{"formula": "Sc(SO4)Cl", "sg": "C2/c", "xc": "r2SCAN+rVV10", "mean atomic volume [Å3/atom]": 15.4}
{"formula": "ThUHg6", "sg": "P-3m1", "xc": "GGA-PBE", "density ρ [g/cm3]": 13.83, "energy above the convex hull of competing phases [meV atom⁻¹]": 69, "atomization energy per atom [eV/atom]": 1.76, "total density of states (TDOS) at EF [per eV per atom]": 1.01}
{"formula": "AgBiCu2I6", "sg": "C2", "xc": "r2SCAN+rVV10", "mean atomic volume [Å3/atom]": 33.4}
{"formula": "NaLiWO4", "sg": "I212121", "xc": "r²SCAN", "density ρ [g/cm3]": 5.05, "energy above the convex hull of competing phases [meV atom⁻¹]": 24, "atomization energy per atom [eV/atom]": 5.50}
{"formula": "Cs2At5Cl", "sg": "P21/m", "xc": "r2SCAN+rVV10", "density ρ [g/cm3]": 6.07, "energy above the convex hull of competing phases [meV atom⁻¹]": 18}
{"formula": "SrTl2In2", "sg": "I4/mmm", "xc": "r²SCAN", "mean atomic volume [Å3/atom]": 30.8}
{"formula": "Y3Pd4Ge4", "sg": "Immm", "xc": "r²SCAN", "mean atomic volume [Å3/atom]": 18.6}
{"formula": "LiTi2In", "sg": "I4/mmm", "xc": "r²SCAN", "density ρ [g/cm3]": 5.08, "atomization energy per atom [eV/atom]": 3.40, "total density of states (TDOS) at EF [per eV per atom]": 0.81}
{"formula": "Ni6CuB3", "sg": "P63mc", "xc": "GGA-PBE", "mean atomic volume [Å3/atom]": 9.3}
{"formula": "Rb2Sr2W2O9", "sg": "P-3m1", "xc": "r2SCANh", "E_form [eV/atom]": -2.62}
{"formula": "KNaMg2H6", "sg": "P-31m", "xc": "HSE", "magnetic moment [μB/atom]": 0.00}
{"formula": "Ba2FeTiO6", "sg": "I4/mmm", "xc": "r2SCAN+U", "magnetic moment [μB/atom]": 0.40}
{"formula": "NaH6TeO6F", "sg": "R3", "xc": "r2SCAN+rVV10", "mean atomic volume [Å3/atom]": 9.1}
{"formula": "CoFe3O6", "sg": "Pc", "xc": "r2SCAN+U", "magnetic moment [μB/atom]": 0.00}
{"formula": "VO(AsO4)", "sg": "P4/n", "xc": "r²SCAN", "mean atomic volume [Å3/atom]": 12.3, "lab value": "VO(AsO4) (P21/c): volume 11.92 Å³/atom (298 K, diffraction)"}
{"formula": "LaPtAuSn", "sg": "F-43m", "xc": "GGA-PBE", "computed bandgap energy [eV]": 0.00}